Calculated properties

When CsPdPO₄ (I4/mcm, No. 140) is calculated with r²SCAN+rVV10, the formation energy from the elements is -1.87 eV atom⁻¹.
We ran r2SCAN on C14 WBe₂ (no spin) and found that its formation energy from the elements is -0.32 eV atom⁻¹.
We ran r2SCAN on Ce₂NpO₆ (P3̄m1, No. 164) and found that its formation energy from the elements is -3.71 eV atom⁻¹.
We ran rev-vdW-DF2 on PtSnBr₆ (R3̄, No. 148) and found that its formation energy from the elements is -0.42 eV atom⁻¹.
We ran r²SCAN+rVV10 on MgMnTe₂ (P3̄m1, No. 164) and found that its formation energy from the elements is -0.76 eV atom⁻¹.
When ScHCl₂ (Immm, No. 71) is calculated with r²SCAN+rVV10, the formation energy from the elements is -1.78 eV atom⁻¹.
We ran r²SCAN+U on W₂Cl₆F (P4₂/mmc, No. 131) and found that its formation energy from the elements is -1.19 eV atom⁻¹.
We ran r2SCAN on CaTiSiO₅ (calcium titanium silicate) (Cmme, No. 67) and found that its formation energy from the elements is -3.23 eV atom⁻¹. Measurements on CaTiSiO5 (sphene) find a formation enthalpy of -2603.3 kJ/mol (298 K).
We ran r²SCAN+rVV10 on Rb2TlAuS2 (Cc) and found that its formation energy from the elements is -0.83 eV atom⁻¹.
We ran r2SCAN on NaGaH4 (P3121) and found that its formation energy from the elements is -0.16 eV atom⁻¹.
When Mn₂Co₂Zn (R3̄m, No. 166) is calculated with r2SCAN, the formation energy from the elements is -0.05 eV atom⁻¹.
We ran r²SCAN+rVV10 on TlAsO3 (P-31c) and found that its formation energy from the elements is -1.29 eV atom⁻¹.
We ran r2SCAN on SrCdSbAs (Pnma, No. 62) and found that its formation energy from the elements is -0.75 eV atom⁻¹.
We ran r²SCAN+rVV10 on Rb4OBr2 (I4/mmm) and found that its formation energy from the elements is -1.62 eV atom⁻¹.
We ran PBE on elpasolite Cs₂KTbF₆ and found that its formation energy from the elements is -3.33 eV atom⁻¹.
We ran r²SCAN+U on KCrCl₃ (I4/mcm, No. 140) and found that its formation energy from the elements is -1.71 eV atom⁻¹. In experiments on KCrCl3 (phase not stated), the formation enthalpy is -203.7 kcal/mol.
When Cs₂PtCl₅ (P4/mmm, No. 123) is calculated with r2SCAN, the formation energy from the elements is -1.55 eV atom⁻¹.
We ran r2SCAN on RbKSn2 (C2/c) and found that its formation energy from the elements is -0.36 eV atom⁻¹.
When orthorhombic dicalcium silicide (Pnma, No. 62) is calculated with PBEsol, the formation energy from the elements is -0.49 eV atom⁻¹. Experimentally, Ca2Si (Pnma) has a formation enthalpy of -168 kJ/mol (powder, 298 K, Knudsen effusion mass spectrometry and microbalance).
When LiOH (P4/nmm) is calculated with PBE, the formation energy from the elements is -1.56 eV atom⁻¹. Measurements on it find a formation enthalpy of -484.93 kJ/mol (298.15 K).
We ran r²SCAN+D4 on CS₃Cl₄ (P1̄, No. 2) and found that its formation energy from the elements is -0.05 eV atom⁻¹.
When La₂Pd₂O₅ (P4₂/m, No. 84) is calculated with PBE, the formation energy from the elements is -2.17 eV atom⁻¹.
We ran r2SCAN on Cs₂Te (cesium telluride) (Fm3̄m, No. 225) and found that its formation energy from the elements is -1.24 eV atom⁻¹. Measurements on Cs2Te (Pnma) find a formation enthalpy of -361.42 kJ/mol (solution calorimetry).
When CuFeI₄ (I222, No. 23) is calculated with r²SCAN+rVV10, the formation energy from the elements is -0.31 eV atom⁻¹.
When Ra3CoO5 (R3c) is calculated with r²SCAN+U, the formation energy from the elements is -2.24 eV atom⁻¹.
When La3Au3As4 (P-3m1) is calculated with r²SCAN+rVV10, the formation energy from the elements is -1.06 eV atom⁻¹.
When Rb₂WCl₆ (Fm3̄m, No. 225) is calculated with PBE, the formation energy from the elements is -1.43 eV atom⁻¹. When it is measured, the formation enthalpy is -1429 kJ/mol (single crystal, 298 K).
We ran r²SCAN+D4 on tetragonal tungsten trioxide (P4/ncc, No. 130) and found that its formation energy from the elements is -2.33 eV atom⁻¹. In the lab, WO3 (P21/c) shows a formation enthalpy of -841 kJ/mol, or -2.179 eV/atom (298 K).
When Ba₂SrWO₆ (F4̄3m, No. 216) is calculated with r2SCAN, the formation energy from the elements is -2.75 eV atom⁻¹.
When CuFe₂O₄ (copper ferrite) (Cm, No. 8) is calculated with r2SCAN, the formation energy from the elements is -1.35 eV atom⁻¹. Experiment gives CuFe2O4 (α) a formation enthalpy of -967.97 kJ/mol (298 K).
When GdAcIr₃Ga (R3m, No. 160) is calculated with r2SCAN, the formation energy from the elements is -0.72 eV atom⁻¹.
We ran r2SCAN on pyrochlore Lu2V2O7 (Fd-3m) and found that its formation energy from the elements is -3.21 eV atom⁻¹.